Simulation summary

crystal, symmetry, case, method, remark, result, lab value
Cs2 Pb2 Se4 Sr1, C2/m, -1% equibiaxial strain in (001), PBEsol, doubtful, "relative permittivity εr (electronic contribution, averaged over directions) 6.372; direction-averaged n(0) 2.524", -
Li2TiTeO6, R3, -, r2SCAN+D3(BJ)-ATM, -, "relative permittivity εr (electronic contribution, averaged over directions) 3.954; direction-averaged n(0) 1.988; refractive index difference ne − no -0.345", -
In2O3, Pbcn, +0.75% uniaxial strain along [010], r²SCAN, -, a 7.950 Å; unit-cell parameter b 5.557 Å; unit-cell parameter c 5.601 Å; volumetric mass density 7.451 g/cm3; ⟨dNN⟩ 2.143 Å; minimum distance from O to its nearest neighbors 2.137 Å, "In2O3 (Pbcn): a = 7.929, b = 5.482, c = 5.59 Å (powder, on the paper's own axes); unstrained In2O3 (bixbyite, Ia-3): density 7.12 g/cm³ (theoretical density from X-ray cell)"
ordered WSe1.25S0.25Te0.5, P1, -, MACE-MPA-0+D3(BJ) (machine-learned potential), -, E_f -0.5 eV atom⁻¹, -
CaPt2SiGe, I4mm, -, SevenNet-l3i5 (machine-learned potential), -, VRH shear modulus G 13.10 GPa; E_Hill 37.58 GPa; elastic modulus C11 129.4 GPa; elastic modulus C12 57.31 GPa; elastic modulus C13 89.29 GPa; elastic modulus C33 147.4 GPa, -
Ag2 Rb2 Se4 Ti1, C222, -, PET-MAD-S 1.6+D3(BJ) (machine-learned potential), -, incompressibility 27 GPa, -
Ga1 N2 Y1, P-4m2, -, PET-MAD-S 1.6 (machine-learned potential), without LO-TO splitting, highest-frequency Γ mode without LO–TO splitting 615 cm⁻¹, -
ordered ZnS0.25Se0.5Te0.25, Pmm2, -, r²SCAN, -, volumetric mass density 5.164 g/cm3; ⟨dNN⟩ 2.448 Å; a 4.048 Å; unit-cell parameter b 4.049 Å; unit-cell parameter c 11.36 Å; mean distance d_avg of the 4 nearest atoms from the Zn site 2.475 Å, -
Mn3 Pb1, Fm-3m, -, HSE06, not the ground state, computed Eg 0.0 eV, -
Nb3Au, P4/mmm, -, PET-OMAD-S (machine-learned potential), -, atomic volume 17 Å³/atom, Nb3Au (Pm-3n): volume 17.73 Å³/atom (diffraction)
InSiTe3, P-31m, -1.6% uniaxial strain along [1-100], rVV10, -, atomic volume 32 Å³/atom, -
Ca1 O6 Sc2 Ti1, R3, -, HSE06, -, computed lowest direct bandgap 5.244 eV, -